Calculated properties

the Ti-Rh compound TiRh (P4/mmm) (biaxially strained by -3% in the (110) plane) was studied in PBEsol, where its theoretical band gap equals 0.0 eV. Experimentally, unstrained TiRh (phase not stated) has a band gap of 0 eV (a metal, no gap).

barium lanthanum nickel oxide (BaLaNi$_3$O$_7$) (Cm) was studied in PBE+U, where its unit-cell parameter a equals 11.48 angstrom, its cell parameter along the b axis equals 11.68 angstrom, its length of lattice vector c equals 5.386 angstrom and its β angle of the conventional unit cell equals 90.10 degrees.

hafnium titanium oxide (HfTi$_3$O$_8$) (C2/m) (+3% uniaxial strain parallel to [010]) was studied in PBEsol, where its theoretical band gap equals 1.9 eV.

rhodium platinum oxide (RhPtO$_4$) (Cmmm) was studied in vdW-DF, where its V/N equals 11 A^3/atom.

Within PBEsol, the Al-Cu compound AlCu (P4/mmm) is found to have a B$_0$ of 132 GPa.

Mg2CrIr5C2 (P4/mbm) was studied in PBE, where its magnetic moment equals 0.0 μB per atom.

the Ba-Mn-Sn compound BaMn$_3$Sn$_6$ (Cmcm) was studied in PBE, where its magnetic moment equals 0.2 μB per atom.

C36 Co$_2$Nb (under an applied pressure of 20 GPa) was studied in r2SCAN, where its V/N equals 12 A^3/atom. In the lab, Co2Nb (Fd-3m) at ambient pressure shows a volume of 12.95 Å³/atom (diffraction).

Within revPBE, zirconium titanium hydride (ZrTiH$_4$) (C2/m) is found to have an electronic DOS g(E$_F$) of 0.300 states/eV per atom.

Within SevenNet-0 (machine-learned potential), Si$_4$GeC$_3$ (P-43m) (biaxially strained by -1% in the (110) plane) is found to have a V/N of 13 A^3/atom.

Within HSE03, Ge$_3$CO$_8$ (C2) (lattice fixed to that of Si$_3$CO$_8$) is found to have a theoretical minimum direct band gap of 5.136 eV.

SnGeS$_2$ (Pmc2$_1$) was studied in rev-vdW-DF2, where its hole effective mass (harmonic mean over directions) equals 0.777 m_0.

Within PBEsol, an atomically thin sheet of Re$_2$Se$_3$S (strained -1.5% along both in-plane axes) (remark: doubtful) is found to have an electron affinity of 3.9 eV.

Within PBEsol, vanadium selenide (VSe) (Fm-3m) (remark: not the ground state) is found to have a V/N of 18 A^3/atom. When VSe (P63/mmc) is measured, the volume is 16.59 Å³/atom (diffraction).

Within PET-OMAD-S (machine-learned potential), magnesium gallium antimonide (Mg$_4$GaSb) (R-3m) is found to have a C44 of 28.39 GPa, a Poisson's ratio ν$_H$ in the Hill approximation of 0.238, a polycrystalline longitudinal sound velocity of 4.921 km/s, an aggregate shear-wave velocity V$_S$ of 2.885 km/s and a Θ$_D$ (elastic) of 330.6 K.

barium strontium titanium oxide (BaSrTi$_2$O$_6$) (Fm-3m) was studied in PBEsol, where its Hill-averaged shear modulus G$_H$ equals 117.4 GPa, its polycrystalline Young's modulus (Hill) equals 290.2 GPa, its C11 equals 333.4 GPa, its C12 equals 108.0 GPa and its C44 equals 120.7 GPa.

An atomically thin sheet of In$_2$TeSe was studied in LDA (remark: doubtful), where its electron affinity equals 4.6 eV.

Within LDA, indium gallium aluminum nitride (InGaAlN$_3$) (Cm) (remark: doubtful) is found to have a hole effective mass (harmonic mean over directions) of 0.425 m_0.

rocksalt KBr was studied in SevenNet-0 (machine-learned potential), where its B$_0$ equals 7 GPa. When it is measured, the bulk modulus is 14.8 GPa.

Zr3VO8 (Pm-3m) (at 8 GPa) was studied in MACE-MPA-0 (machine-learned potential), where its V/N equals 11 A^3/atom.

cotunnite-type SrH$_2$ (biaxially strained by -1.2% in the (001) plane) was studied in WC, where its V/N equals 14 A^3/atom. Experimentally, unstrained SrH2 (Pnma) has a volume of 14.93 Å³/atom (293 K, diffraction).

IrCoGe$_2$Si$_2$ (R-3m) was studied in PBEsol, where its formation energy from the elements equals -0.3 eV atom⁻¹.

thallium lead chromium oxide (Tl$_2$Pb$_2$CrO$_6$) (I4/mmm) was studied in PBE, where its density of states within about 0.4 eV of the Fermi energy equals 0.395 states/eV per atom and its spin polarization near the Fermi level equals 34.80 %.

Within r2SCAN, strontium hafnium titanium oxide (Sr$_2$HfTiO$_6$) (Pmm2) (biaxially strained by +1.5% in the (010) plane) is found to have a unit-cell parameter a of 4.086 angstrom, a cell parameter along the b axis of 7.904 angstrom, a length of lattice vector c of 4.118 angstrom, a mass density of 6.212 g/cm³, a ⟨d$_{NN}$⟩ of 2.103 angstrom and a minimum distance from Ti to its nearest neighbors of 1.834 angstrom.